crystal	symmetry	system	method	remark	result	experimental value
MnP-type ruthenium arsenide	-	under uniaxial strain of -1% in the [001] direction	SCAN	-	density of states within about 0.2 eV of the Fermi level 0.680 states/eV per atom	-
Li2Pt7Pd7 intermetallic	Cm, no. 8	-1.6% equibiaxial strain in (010)	GGA-PBE	-	longest distance from Li to its first shell of neighbours 2.806 Å; strain normal to the (010) plane 1.594 %	-
SnO (tin monoxide)	Pmn21, no. 31	under 3 GPa	rVV10	-	longest distance from Sn to its first shell of neighbours 2.199 Å; change in volume -10.54 %	-
AlN (aluminum nitride)	-	-0.5% equibiaxial strain in (0001)	GGA-PBE	without LO-TO splitting	highest zone-center phonon frequency 711 cm-1	AlN (F-43m): highest zone-centre phonon = 646 cm⁻¹ (film, infrared spectroscopic ellipsometry)
HfMoN2	P-3m1	+2.25% uniaxial strain along [1-100], other dimensions held	r²SCAN	-	density of states within about 0.2 eV of the Fermi level 0.341 states/eV per atom	-
Rb2PbPBr	Cmmm	-	r²SCAN	-	formation energy -0.72 eV/atom	-
Ti8CN3	C222, no. 21	+3.6% (001) biaxial strain, out-of-plane dimension fixed	r²SCAN	-	density of states within about 0.4 eV of the Fermi level 0.508 states/eV per atom; energy relative to the unstrained cell 38.59 meV/atom; mean in-plane stress, positive in tension 12.63 GPa	-
Ti3Ta2Co4Cu intermetallic	P4mm, no. 99	-	GGA-PBEsol	-	density 10.03 g/cm³; mean distance to the nearest neighbour 2.564 Å; lattice constant a 2.962 Å; lattice constant c 15.18 Å; mean distance from the Co site to its first shell of neighbours 2.689 Å	-
Al6SiGe	P-6m2	-	LAK	doubtful: the k-mesh, or the interpolation on it, may be too coarse	density of states within about 0.2 eV of the Fermi level 0.433 states/eV per atom	-
ZrSiO4 (zirconium silicate)	Cmmm, no. 65	lattice parameters set to GeSiO4 values	GGA-PBE	without LO-TO splitting	highest zone-center phonon frequency 1039 cm-1	unstrained ZrSiO4 (zircon, tetragonal, I41/amd): highest zone-centre phonon = 1008 cm⁻¹ (Raman spectroscopy)
NiFe intermetallic	Pm-3m, no. 221	-	GGA-PBE	without LO-TO splitting	highest zone-center phonon frequency 216 cm-1	-
cobalt vanadium silicide CoVSi2	P4/mmm, no. 123	-	PET-OMat-S (machine-learned potential)	-	bulk modulus 181 GPa	-
ZrTi6N7	R-3m	at 20 GPa	PET-OMAD-S (machine-learned potential)	-	volume 9.0 Å³/atom	-
lithium palladium oxide Li2PdO2	Immm, no. 71	-	r2SCAN+D3(BJ)	-	mean electronic relative permittivity 4.912	-
Ga3As2Sb	P3m1	on the lattice of In3As2Sb	LDA	doubtful	density of states within about 0.2 eV of the Fermi level 0.062 states/eV per atom	-
Hf3CN2	P-3m1, no. 164	-	GGA-PBE	-	formation energy -1.55 eV/atom	-
zirconium tin selenide ZrSnSe4	P-3m1, no. 164	-1% equibiaxial strain in (0001)	LAK	-	computed band gap 0.77 eV	-
cubic rubidium cadmium fluoride	Pm-3m, no. 221	-	GGA-PBEsol	-	formation energy -2.43 eV/atom	-
Te2SeO9	P-3m1	-	PBE+D3(BJ)	doubtful	density of states within about 0.4 eV of the Fermi level 0.375 states/eV per atom	-
zinc vanadium nitride Zn4VN4	P-43m, no. 215	under 10 GPa	HSE06	-	computed band gap 0.00 eV	-
LiAuSe	P63/mmc	on the lattice of LiAuTe	PET-MAD-S 1.6 (machine-learned potential)	-	lowest optical phonon at the zone centre (negative if imaginary) -154.3 cm⁻¹	-
Ge5C	Imm2, no. 44	-	LDA	-	computed band gap 0.00 eV	-
ordered In0.5Ga0.5P	P3m1, no. 156	+2.4% equibiaxial strain in (0001)	PET-MAD-S 1.6 (machine-learned potential)	without LO-TO splitting	highest zone-center phonon frequency 343 cm-1	unstrained In0.5Ga0.5P (alloy, F-43m): highest zone-centre phonon = 372 cm⁻¹ (infrared transmission)
MgMnCo2Ag2	P21/m	-2.25% uniaxial strain along [001]	GGA-PBEsol	-	volume 13.8 Å³/atom	-